DFT results

1. cubic GeSe, under an applied pressure of 2 GPa: GGA-PBEsol volume per atom 20.8 Å³/atom; vs experimental value: GeSe (Pnma) at ambient pressure: volume = 22.57 Å³/atom (diffraction)
2. Pb2STe (space group P4/mmm): GGA-PBEsol volume per atom 29.8 Å³/atom
3. orthorhombic Ta2O5 (space group Cmmm), under biaxial strain of +1.6% in the (001) plane: PET-OMAD-S (machine-learned potential) volume per atom 14.2 Å³/atom; vs experimental value: unstrained Ta2O5 (Pmmm): volume = 12.73 Å³/atom (diffraction)
4. trigonal ordered Ge0.25Si0.75 (space group P3m1): GGA-PBEsol volume per atom 20.7 Å³/atom